First-principles data

* Fe₂GeO₅ (C2/c, #15): r2SCAN+U net spin moment 0.00 Bohr magnetons per atom
* NiMn12Cl21F5 (P1): r2SCAN+U+rVV10 ρ 3.05 g/cm3, energy relative to competing phases 36 meV/atom
* Ba₂AsI (R3̄m, #166): r²SCAN E_form -1.76 eV/atom
* K₂HfS₃ (potassium hafnium sulfide) (P6₃/mcm, #193): r²SCAN E_form -1.72 eV/atom
* AgMgVO₄ (silver magnesium vanadium oxide) (R3̄, #148): r²SCAN theoretical E_gap 3.03 eV
* NaAg(NO₂)₂ (Cm, #8): r²SCAN E_form -0.54 eV/atom
* MnV₂O₅ (manganese vanadium oxide) (C2/c, #15): HSE06 bandgap calculated with the HSE06 hybrid functional 1.01 eV
* PdSn₂ intermetallic (Fm3̄m, #225): r²SCAN E_form -0.34 eV/atom [experiment: PdSn2 (I41/acd): formation enthalpy = -150 kJ/mol (at 300 K, by direct drop calorimetry)]
* Ca₄Zr₅Te₄O₂₆ (C2, #5): r²SCAN ρ 4.92 g/cm3, cohesive energy Ec 5.65 eV/atom
* NaLiGeO₃ (P2₁, #4): HSE06 theoretical minimum direct band gap 5.41 eV
* MnFeRe₂O₈ (manganese iron rhenium oxide) (P1̄, #2): r2SCAN+U net spin moment 0.58 Bohr magnetons per atom
* RhSiTe₃ (R3̄, #148): r2SCAN+rVV10 volume per atom 26.5 Å³/atom
* Cr2F5 (C2/c): r2SCAN+U current spin polarization P (maximized over direction) 0.0 %, maximum altermagnetic splitting ΔE_max 0.00 eV, mean altermagnetic spin-splitting energy ⟨ΔE⟩ 0.000 eV, energy by which the lowest altermagnetic ordering is favored over its best non-AM competitor -0.5 meV per magnetic atom
* β-pyrochlore CsW₂O₆: GGA-PBEsol largest site-resolved magnetic moment 0.20 Bohr magnetons, saturation magnetization 0.08 T, unsigned degree of spin polarisation at EF 91 %, ferromagnetic stabilization energy relative to the lowest competing magnetic order 20 meV per magnetic atom
* Tl2HfF6 (C2/c): DD-r2SCANH with spin-orbit coupling theoretical E_gap 5.76 eV
* SrCaMg₂Si₂ (strontium calcium magnesium silicide) (P4mm, #99): r2SCAN with spin-orbit coupling energy gap at the r²SCAN level with spin–orbit interaction 0.00 eV
* K₂NaPrAs₂ (potassium sodium praseodymium arsenide) (P4̄m2, #115): r²SCAN volume per atom 32.4 Å³/atom
* VMn₂H₆ (vanadium manganese hydride) (Immm, #71): r²SCAN ρ 4.45 g/cm3, energy relative to competing phases 0 meV/atom, cohesive energy Ec 2.92 eV/atom, N(EF) 0.15 per eV per atom
* Ce2W9O27 (Pmmm): r²SCAN E_form -2.50 eV/atom
* WCoP (tungsten cobalt phosphide) (Pnma, #62), compare: mixture: LDA against the same mixture E(compound) − E(competing-phase mixture) in DFT-LDA -60 meV/atom
* Li₅NCl₂ (Immm, #71): DD-r2SCANH theoretical E_gap 4.83 eV
* B2 KF: DD-r2SCANH theoretical E_gap 12.59 eV [experiment: KF (rock salt, Fm-3m): band gap = 10.8 eV (mostly low-temperature values)]
* Cs₂OsO₄Cl₂ (P4̄m2, #115): r2SCAN+rVV10 ρ 3.84 g/cm3, energy relative to competing phases 36 meV/atom, cohesive energy Ec 4.26 eV/atom
* FeN₂ (iron nitride) (Pnnm, #58): GGA-PBE bulk modulus K 271 GPa [experiment: bulk modulus = 344 GPa (powder X-ray diffraction in a diamond anvil cell)]
* Ba3NF3 (Pm-3m): HSE06 volume per atom 24.0 Å³/atom
* Dy₄Ni₂InGe₄ (dysprosium nickel indium germanide) (C2/m, #12): r²SCAN E_form -0.87 eV/atom
* BaMg2As2 (I4/mmm): HSE06 E_form -1.06 eV/atom
* RbAgI₂ (rubidium silver iodide) (Cmcm, #63): r²SCAN E_form -1.02 eV/atom
* BaCu₄S₃ (barium copper sulfide) (Cmcm, #63): r2SCAN+rVV10 E_form -0.80 eV/atom
* SrMnCl₄ (strontium manganese chloride) (I4₁/a, #88), compare: mixture: GGA-PBEsol GGA-PBEsol atomic volume 25.20 Å³/atom, E_form at the PBEsol level -1.789 eV/atom, largest magnetic moment on any atom in GGA-PBEsol 4.14 Bohr magnetons
* B₆P (R3̄m, #166): r²SCAN ρ 2.61 g/cm3, energy relative to competing phases -187 meV/atom, cohesive energy Ec 6.12 eV/atom [experiment: density = 2.6 g/cm³ (crystal or theoretical maximum density)]
* PdSnTe (palladium tin telluride) (Pca2₁, #29): r2SCAN+rVV10 ρ 8.39 g/cm3, energy relative to competing phases 16 meV/atom, cohesive energy Ec 3.92 eV/atom, N(EF) 0.171 per eV per atom